Calculated properties

Co₂PdFe (P2₁/m)
functional: optB88-vdW
total magnetic moment per atom: 1.5 Bohr magnetons per atom

Zn2GaAl3O8 (Cm), -3% biaxial strain in the (010) plane
functional: DFT-LDA
longest Ga–X distance (X = first-shell neighbor): 1.955 angstrom
strain perpendicular to the (010) plane: 3.415 %

tetragonal PbTiO₃, external pressure of 16 GPa
functional: DFT (PBEsol)
remark: doubtful
electron effective mass m*: 0.65 m₀

EuPdCdHg (F4̄3m)
functional: MACE-MPA-0 (machine-learned potential)
remark: without LO-TO splitting
ω_max(Γ): 98 1/cm

Sc2TaVO8 (I-4), +3% biaxial strain in the (001) plane, other dimensions held
functional: r2SCAN meta-GGA
⟨σ_∥⟩ (tension positive): 11.79 GPa

In2AlGaO6 (R3)
functional: MACE-MPA-0 (machine-learned potential)
remark: without LO-TO splitting
ω_max(Γ): 628 1/cm

ordered K₀.₇₅Na₀.₂₅Pb₂ (P3m1), at the lattice parameters of K₃NaAu₈
functional: DFT (PBE)
calculated electronic band gap: 0.0 eV

RbInS₂ (I4/mcm)
functional: r2SCAN meta-GGA
electron effective mass m*: 0.31 m₀

ordered Hf₀.₂₅Zr₀.₇₅Se₂ (P3̄m1), (0001)-plane biaxial strain: +1.6%, cell clamped out of plane
functional: HSE06+D3(BJ)-ATM
remark: doubtful: the step to a band edge, which was taken from another method's bands, may not hold here
calculated electronic band gap: 0.8 eV

Ta₅NbN₆ (P6̄)
functional: DFT (PBEsol)
formation energy: -1.4 eV per atom

ordered W₀.₅Mo₀.₅S₂ (P6̄m2), biaxial ε_∥ = +2%, (0001) plane
functional: mBJ
calculated electronic band gap: 0.6 eV
expt.: unstrained W0.5Mo0.5S2 (alloy, P63/mmc): band gap = 1.4 eV (photoluminescence at ambient conditions)

ordered CdSn₀.₅Ge₀.₅O₃ (R3), biaxial ε_∥ = -1%, (0001) plane
functional: PBE+D3+SOC
hole eff. mass (directional harmonic avg.): 1.911 m₀